SiSn (P$\bar{6}$m2, #187), at 1.5 GPa; SevenNet-0+D3(BJ) (machine-learned potential); volume per atom 26 Å³/atom
Mg$_2$Si$_2$P$_3$Bi (C2, #5); r2SCAN+SOC; volume per atom 23 Å³/atom
NaAgGa2O4 (R-3m), 1 + 1 superlattice; AM05; volume per atom 12 Å³/atom
ScAlN$_2$ (R$\bar{3}$m, #166), at 2.5 GPa; r2SCAN; volume per atom 10 Å³/atom
InZn (C2/m); mBEEF; volume per atom 20 Å³/atom
SrAuP (Cmcm, #63); r2SCAN+SOC; volume per atom 23 Å³/atom
Sc$_2$Se$_2$Te (Immm, #71), +1% biaxial strain in the (100) plane; PBEsol; volume per atom 26 Å³/atom
CoCu$_5$ (P4/mmm, #123); PBEsol; volume per atom 11 Å³/atom
Ag$_3$InAl$_2$Se$_6$ (I$\bar{4}$, #82); r2SCAN; volume per atom 26 Å³/atom
SrPt3P (I4mm); HSE06; volume per atom 18 Å³/atom
kesterite Cu$_2$ZnGeTe$_4$; HSE06; volume per atom 28 Å³/atom
Y$_3$SbTe$_2$ (P$\bar{3}$m1, #164); PBEsol; volume per atom 28 Å³/atom
MgZrAuAg (F-43m); PBEsol; volume per atom 18 Å³/atom
Cs$_2$SrMg$_2$S$_4$ (C2/m, #12), +1.6% biaxial strain in the (001) plane; PBEsol; volume per atom 29 Å³/atom
Ca$_2$TlIO$_6$ (R3, #146); LC-ωPBE; volume per atom 15 Å³/atom
Sr$_2$Cu$_3$O$_5$ (Cmmm, #65); SOGGA; volume per atom 13 Å³/atom
SnGeC$_4$ (P3m1, #156); r2SCAN; volume per atom 11 Å³/atom
WCoPt (Imm2, #44); PET-OMat-S (machine-learned potential); volume per atom 14 Å³/atom
chalcopyrite CdSiP$_2$, +1% uniaxial strain along [100]; PBEsol; volume per atom 21 Å³/atom
BaMg$_2$O$_3$ (Immm, #71), -0.8% biaxial strain in the (100) plane; PBEsol; volume per atom 13 Å³/atom
ScRhPt2 (P4/mmm); MS-B86bl; volume per atom 15 Å³/atom
PdSnSeS2 (C2/m); SCAN+rVV10; volume per atom 24 Å³/atom
PdP$_2$O$_6$ (Pmna, #53); HSE06; volume per atom 14 Å³/atom; vs experimental value: volume = 13.41 Å³/atom (diffraction)
NbF$_2$Cl$_2$ (P2/c, #13), at 4.5 GPa; rVV10; volume per atom 17 Å³/atom
HfTiMo$_2$ (P4/mmm, #123); HSE06; volume per atom 17 Å³/atom
RbVSe$_2$ (I$\bar{4}$m2, #119); SevenNet-0 (machine-learned potential); volume per atom 29 Å³/atom
cubic double perovskite Sr$_2$AlTaO$_6$; revTPSS; volume per atom 12 Å³/atom
GePbSi$_3$C$_4$Sn (P1, #1); PBEsol; volume per atom 14 Å³/atom
Y2NbVO8 (I-4); HSE06; volume per atom 12 Å³/atom
RhPd (P-6m2); LDA; volume per atom 14 Å³/atom
NiRh3Zr8 (P422); r2SCAN; volume per atom 19 Å³/atom
6H-SiC (P6$_3$mc, #186), at 7.5 GPa; GFN1-xTB (tight binding); volume per atom 11 Å³/atom; vs experimental value: SiC (6-layer polytype, P63mc) at ambient pressure: volume = 10.36 Å³/atom (diffraction)